crystal  space group  system  functional  remark  result  experiment
V2Al  Cmcm  under 3 GPa  r2SCAN  -  volume 14 Å³/atom  -
In2S3  R-3c  (11-20) plane strained biaxially by -3%  HSE06  without LO-TO splitting  highest zone-center phonon 365 cm-1  unstrained In2S3 (beta, I41/amd): highest zone-centre phonon 368 cm⁻¹ (300 K, Raman)
Zr6Al3CN2  C2/m  -  PBEsol  -  elastic Debye temperature 498.4 K  -
PbAt2  P63mc  -  rVV10  doubtful: the cell may not be fully relaxed  lowest optical phonon at the zone centre (negative if imaginary) 15.54 cm⁻¹  -
BaCuAlSi2  I-4m2  -  r2SCAN  -  volume 20 Å³/atom  -
L10 AuCu  P4/mmm  +2% uniaxial strain along [110]  HSE06  doubtful: it relaxed to a cell whose proportions differ from the given one's by over 8%  volume 15 Å³/atom  unstrained AuCu (P4/mmm): volume 14.39 Å³/atom (diffraction)
InGaNBi  P3m1  -  r²SCAN+SOC  -  formation energy 0.1 eV/atom  -
Ag5Al  P4/mmm  at 3 GPa  r2SCAN  -  calculated band gap 0.0 eV  -
Na2Pd3Se4  Fmmm  -  HISS  -  calculated band gap 1.3 eV  -
V6AgNi  Pm-3  -  HSE12  -  density of states within about 0.2 eV of the Fermi level 0.801 states/eV per atom  -
InB3AsSb3  P3m1  -  r2SCAN  -  formation energy 0.3 eV/atom  -
SrCaPt3Zn  R3m  uniaxial [1-100] strain of -0.75%  r2SCAN  without LO-TO splitting  highest zone-center phonon 218 cm-1  -
ScIrSi3  I4mm  -  HSE06  -  calculated band gap 0.0 eV  -
YZn2Ge2  P-3m1  -  PBEsol  -  volume 20 Å³/atom  -
ZrNiSi4  R-3m  -  PET-OMAD-S (machine-learned potential)  without LO-TO splitting  highest zone-center phonon 414 cm-1  -
BaAu2SiTe3Se  P1  uniaxial [100] strain of -1.6%  PBEsol  -  calculated smallest direct gap 0.302 eV  -
ordered In0.75Al0.25P0.75As0.25  Amm2  -  r²SCAN+D3(BJ)-ATM  -  lowest optical phonon at the zone centre (negative if imaginary) 53.14 cm⁻¹; mean electronic relative permittivity 9.255; long-wavelength refractive index (mean over directions) 3.042  -
Ga7P2AsSb4  R3m  -  r2SCAN  -  lowest optical phonon at the zone centre (negative if imaginary) 31.01 cm⁻¹; mean lattice thermal conductivity at 300 K 18.25 W/(m K); lattice thermal conductivity across the c axis at 300 K 19.61 W/(m K); mean lattice thermal conductivity at 300 K with a single isotope of each element 18.63 W/(m K)  -
Ca3AlO  Pm-3m  uniaxial [110] strain of -1%  PBEsol  -  lowest optical phonon at the zone centre (negative if imaginary) 146.9 cm⁻¹  -
RbMgAgTe2  I-4m2  -  SCAN  -  electron effective mass 0.18 m_e  -
Ga2AlPAs2  I-4m2  under biaxial strain of +1.6% in the (001) plane, other dimensions fixed  DD-r²SCANH  -  calculated smallest direct gap 1.915 eV  -
SnC7Si4  P1  -  r2SCAN  -  density 3.401 g/cm³; mean distance to the nearest neighbour 1.669 Å; lattice constant a 5.254 Å; lattice constant b 5.706 Å; lattice constant c 6.100 Å; mean distance from the C site to its 4 nearest neighbours 1.768 Å  -
Hf2ZrSeS5  Cm  -  r2SCAN  -  mean distance from S to its 3 nearest neighbours 2.547 Å; mean distance from Se to its 3 nearest neighbours 2.670 Å  -
ZnInAlSe3Te  P1  -  r2SCAN  -  lowest optical phonon at the zone centre (negative if imaginary) 68.42 cm⁻¹; mean electronic relative permittivity 6.727; long-wavelength refractive index (mean over directions) 2.594  -